{"formula": "Sr₂Mn₄PbSi₃", "sg": "Amm2, #38", "xc": "BEEF-vdW", "density of states within about 0.2 eV of the Fermi energy [states/eV per atom]": 0.476, "spin polarization around the Fermi energy [%]": 6.46, "maximum local spin moment [μ_B]": 2.106}
{"formula": "rock-salt InAs", "sg": "Fm-3m", "case": "at 1 GPa", "experimental value": "InAs (F-43m) at ambient pressure: shear modulus 29.5 GPa (isotropic average of measured elastic constants), Young's modulus 76 GPa (polycrystal)", "xc": "r²SCAN", "density of states within about 0.2 eV of the Fermi energy [states/eV per atom]": 0.534, "mean carrier speed at the Fermi energy [10⁵ m/s]": 8.042, "Hill-averaged shear modulus GH [GPa]": 34.11, "VRH Young's modulus [GPa]": 89.18, "C11 [GPa]": 158.5, "C12 [GPa]": 36.31}
{"formula": "Co₃Ag₄Cu", "sg": "P2/m, #10", "case": "+1.5% biaxial strain parallel to (001), zero out-of-plane strain", "xc": "PBEsol", "density of states within about 0.2 eV of the Fermi energy [states/eV per atom]": 0.937, "spin polarization around the Fermi energy [%]": -64.08, "maximum local spin moment [μ_B]": 1.786, "elastic strain energy [meV atom⁻¹]": 6.263, "mean in-plane stress (negative in compression) [GPa]": 4.671}
{"formula": "GeMo2C2Sn", "sg": "I-4m2", "xc": "HSE06", "density of states within about 0.2 eV of the Fermi energy [states/eV per atom]": 0.406}
{"formula": "Hf₃Zr₃FeBi₂", "sg": "P6̄2m, #189", "xc": "MGGAC", "density of states within about 0.2 eV of the Fermi energy [states/eV per atom]": 0.843}
{"formula": "Ag₄Bi", "sg": "C2/m, #12", "case": "using the Ag₄Sn cell parameters", "xc": "r²SCAN", "density of states within about 0.2 eV of the Fermi energy [states/eV per atom]": 0.249, "Hill-averaged shear modulus GH [GPa]": 24.89, "VRH Young's modulus [GPa]": 69.83, "Poisson's ratio (Voigt–Reuss–Hill average)": 0.403, "speed of sound (longitudinal, polycrystalline) [km/s]": 3.642, "vt (polycrystal) [km/s]": 1.470}
{"formula": "CsZrI₃", "sg": "P6₃/mmc, #194", "case": "using the CsTiI₃ cell parameters", "xc": "PBEsol", "density of states within about 0.2 eV of the Fermi energy [states/eV per atom]": 0.616}
{"formula": "ScTiFe₂", "sg": "P4/mmm, #123", "xc": "LDA (VWN)", "density of states within about 0.2 eV of the Fermi energy [states/eV per atom]": 0.925, "mean carrier speed at the Fermi energy [10⁵ m/s]": 2.941, "spin polarization around the Fermi energy [%]": -22.50, "maximum local spin moment [μ_B]": 0.187}
{"formula": "Tl₂SbBi", "sg": "P4̄m2, #115", "xc": "rSCAN", "density of states within about 0.2 eV of the Fermi energy [states/eV per atom]": 0.154, "mean carrier speed at the Fermi energy [10⁵ m/s]": 5.126}
{"formula": "In₂Ge₅", "sg": "R3̄m, #166", "xc": "PBEsol", "remark": "doubtful", "density of states within about 0.2 eV of the Fermi energy [states/eV per atom]": 0.413}
{"formula": "TiSTe", "sg": "P2/m", "xc": "r2SCAN+rVV10", "density of states within about 0.2 eV of the Fermi energy [states/eV per atom]": 0.277, "Hill-averaged shear modulus GH [GPa]": 20.88, "VRH Young's modulus [GPa]": 51.98, "Poisson's ratio (Voigt–Reuss–Hill average)": 0.245}
{"formula": "MoTaNb₂W₄", "sg": "C2/m, #12", "xc": "AM05", "density of states within about 0.2 eV of the Fermi energy [states/eV per atom]": 0.486}
{"formula": "MgRuIn", "sg": "Amm2, #38", "case": "(001) biaxial strain, ε = -3.6%", "xc": "PBEsol", "remark": "doubtful: the average over energy may be far from the value at the Fermi level itself, and can even change the other way", "density of states within about 0.2 eV of the Fermi energy [states/eV per atom]": 0.480}
{"formula": "BiSbTe", "sg": "P4/nmm", "xc": "r²SCAN", "density of states within about 0.2 eV of the Fermi energy [states/eV per atom]": 0.366}
{"formula": "LaIn₂", "sg": "P6/mmm, #191", "xc": "PBEsol", "density of states within about 0.2 eV of the Fermi energy [states/eV per atom]": 0.627, "mean carrier speed at the Fermi energy [10⁵ m/s]": 4.669}
{"formula": "ordered Zn₀.₆Hg₀.₄S₀.₈Te₀.₂", "sg": "Imm2, #44", "xc": "optB88-vdW", "density of states within about 0.2 eV of the Fermi energy [states/eV per atom]": 0.031}
{"formula": "NaFe₂BiO₆", "sg": "R3, #146", "case": "spin-unpolarized", "xc": "PBEsol", "density of states within about 0.2 eV of the Fermi energy [states/eV per atom]": 1.300, "E − EFM (reference started ferromagnetic) [meV per Fe atom]": 531.9}
{"formula": "Sc₆In₂CN", "sg": "P4/mmm, #123", "xc": "HSE06", "density of states within about 0.2 eV of the Fermi energy [states/eV per atom]": 0.285}
{"formula": "U₂Pd₂Sn", "sg": "P4/mbm, #127", "experimental value": "ordered moment 2 μB (for U, 10 K, neutron diffraction)", "xc": "r²SCAN", "remark": "doubtful: the cell isn't fully relaxed", "density of states within about 0.2 eV of the Fermi energy [states/eV per atom]": 1.178, "spin polarization around the Fermi energy [%]": 49.32, "maximum local spin moment [μ_B]": 2.504}
{"formula": "Sc₂SiO", "sg": "R3̄m, #166", "xc": "HSE06", "density of states within about 0.2 eV of the Fermi energy [states/eV per atom]": 0.420, "mean carrier speed at the Fermi energy [10⁵ m/s]": 5.091}
{"formula": "Sb₃S₄", "sg": "R3̄m, #166", "xc": "HSE06+D3(BJ)", "density of states within about 0.2 eV of the Fermi energy [states/eV per atom]": 0.289}
{"formula": "RhPt₈", "sg": "I4/mmm, #139", "case": "ε_[001] = +0.75%, uniaxial", "xc": "HSEsol", "density of states within about 0.2 eV of the Fermi energy [states/eV per atom]": 1.457}
{"formula": "VRuCrPt", "sg": "Pmmm, #47", "xc": "PBEsol+SOC", "density of states within about 0.2 eV of the Fermi energy [states/eV per atom]": 1.012}
{"formula": "WInO₄", "sg": "Cmmm, #65", "case": "ε_[010] = +1%, uniaxial", "xc": "AM05", "density of states within about 0.2 eV of the Fermi energy [states/eV per atom]": 0.214}